DFT results

PBE+D3(BJ) gives Ta3MoS5Se3 (space group Cm) a volume of 19.4 Å³/atom.

SevenNet-0 (machine-learned potential) gives ZrTiO4 (space group P21) a volume of 11.1 Å³/atom.

PET-OMat-S (machine-learned potential) predicts that Cu3AsS4 (space group Pmn21) (+1.5% biaxial strain in the (001) plane) has a volume of 19.0 Å³/atom. Experimentally, unstrained Cu3AsS4 (Pmn21) has a volume of 18.46 Å³/atom (diffraction).

GGA-PBEsol predicts that BAl3N4 (space group Pm) has a volume of 9.3 Å³/atom.